Simulation summary

| compound | symmetry | case | theory | remark | result | observed |
|---|---|---|---|---|---|---|
| monoclinic RbKAuAs | P2₁/m | - | SOGGA | - | calculated min. direct gap 0.899 eV | - |
| triclinic Mg₃PbZn₂S₆ | P1 | - | GW (G0W0 from r2SCAN) | - | calculated min. direct gap 3.539 eV | - |
| triclinic CH₃N₃O₂S | P-1 | under uniaxial strain of +2% in the [001] direction | rVV10 | - | calculated min. direct gap 3.897 eV | - |
| rhombohedral ordered Sc₀.₂₅Al₀.₇₅N | R3m | (11-20)-plane biaxial strain: -0.75% | HSE | - | calculated min. direct gap 4.477 eV; total energy per atom referenced to zero strain 1.706 meV per atom; average in-plane stress (σxx + σyy)/2 (tensile > 0) -3.071 GPa | - |
| triclinic ordered SrPb₂O₂Br₀.₅Cl₁.₅ | P1 | (001)-plane biaxial strain: -1% | GW (G0W0 from r2SCAN) | - | calculated min. direct gap 3.558 eV | - |
| hexagonal calcium cyanamide | P6₃/mmc | - | HSE | - | calculated min. direct gap 4.840 eV | - |
| zinc-blende cadmium sulfide | - | - | GW (G0W0 from PBE) | - | calculated min. direct gap 1.982 eV | band gap = 2.4 eV (zincblende, 300 K, direct) |
| Sr2SnH8 | C2/m | +2% biaxial strain in the (001) plane | HSE | - | calculated min. direct gap 3.478 eV; total energy per atom referenced to zero strain 1.829 meV per atom; average in-plane stress (σxx + σyy)/2 (tensile > 0) 1.095 GPa | - |
| triclinic C₂₀H₁₆ | P-1 | under an applied pressure of 1.5 GPa | HISS | - | calculated min. direct gap 3.978 eV; hole conductivity effective mass (directional harmonic mean) 2.306 m_0 | - |
| rhombohedral CdZn₃SnO₆ | R3m | sheared by +6.75% between the [1-100] and [0001] axes | HSE | - | calculated min. direct gap 1.286 eV | - |
| hexagonal strontium chloride | P6₃/mmc | - | evGW0@r2SCAN | - | calculated min. direct gap 6.572 eV | SrCl2 (Fm-3m): band gap = 7.5 eV (Cl K and L2) |
| Al7PAs6 | R3m | +2% biaxial strain in the (0001) plane | r²SCAN | - | calculated min. direct gap 2.116 eV | - |
| Sc2NbVO8 | Amm2 | - | DD-RSH-CAM | - | calculated min. direct gap 6.361 eV | - |
| CdI2-type SiS2 | P-3m1 | +4.5% shear strain between [0001] and [1-100] | DD-RSH-CAM | - | calculated min. direct gap 3.081 eV | - |
| monoclinic I₂Br | C2 | - | HSE06+D3 | doubtful: it relaxed to a cell whose proportions differ from the given one's by over 8% | calculated min. direct gap 2.556 eV; hole conductivity effective mass (directional harmonic mean) 1.517 m_0 | - |
| trigonal Ag₃AlGa₂S₆ | P31c | under uniaxial strain of +1.6% in the [11-20] direction | B1WC | - | calculated min. direct gap 2.253 eV | - |